## Bi2CaS4 in R-3m, rhombohedral
r2SCAN meta-GGA results
volume: 26.2 A^3/atom

## O7Pb2Si2Zn in P-421m, tetragonal
r2SCAN meta-GGA results
volume: 14.2 A^3/atom

## EuNb4S5 in P-6m2, hexagonal
r2SCAN meta-GGA results
volume: 17.1 A^3/atom

## BBa2NbO6 in R3m, rhombohedral
r2SCAN meta-GGA results
volume: 14.4 A^3/atom

## BaCu2LaO5 in P4/mmm, tetragonal
r2SCAN meta-GGA results
volume: 13.5 A^3/atom

## CoHf5In3 in I4mm, tetragonal
r2SCAN meta-GGA results
volume: 20.4 A^3/atom

## ClCsI4Yb2 in I4/mcm, tetragonal
r2SCAN+rVV10 results
volume: 35.9 A^3/atom

## Hg3KSe4Tl in C2/m, monoclinic
r2SCAN+rVV10 results
volume: 28.7 A^3/atom

## GeVZr in P4/nmm, tetragonal
DFT (PBE) results
volume: 17.0 A^3/atom

## CaCd2As2 in P-3m1
HSEsol results
volume: 23.5 A^3/atom
measured: volume = 23.99 Å³/atom (diffraction)

## Ge2LiRh2 in P4/mbm, tetragonal
r2SCAN meta-GGA results
volume: 14.6 A^3/atom

## Ta7Ge in Im-3m
DFT (PBE) results
volume: 17.8 A^3/atom

## TaCoIr4 in Amm2
DFT (PBE) results
volume: 14.4 A^3/atom

## B20 chromium monogermanide in P213, cubic
DFT (PBE) results
volume: 13.7 A^3/atom

## beta-tin-type InSb in I-4m2
r2SCAN+rVV10 results
volume: 27.1 A^3/atom
measured: InSb (F-43m): volume = 33.85 Å³/atom (diffraction)

## BiLiTe2 in P3m1, trigonal
r2SCAN+rVV10 results
volume: 32.0 A^3/atom

## GaNbO4 in P-421m
r2SCAN meta-GGA results
volume: 10.8 A^3/atom
measured: GaNbO4 (C2): volume = 12.59 Å³/atom (diffraction)

## Cl5Na2Pd in P-1, triclinic, no spin
r2SCAN meta-GGA results
volume: 24.6 A^3/atom

## MnSnZr in P4/nmm, tetragonal
r2SCAN meta-GGA results
volume: 20.4 A^3/atom

## NaVCl3 in R-3
r2SCAN+U results
volume: 22.7 A^3/atom

## PN2H (phospham) in P212121, orthorhombic
DFT (PBE) results
volume: 10.0 A^3/atom

## Pt3Yb2 in R-3m, rhombohedral
r2SCAN meta-GGA results
volume: 20.4 A^3/atom

## B2C2Li in Pnnm, orthorhombic
r2SCAN meta-GGA results
volume: 9.0 A^3/atom

## Na2PtH4 in I4/mmm
DFT (PBE) results
volume: 13.4 A^3/atom
measured: volume = 13.49 Å³/atom (diffraction)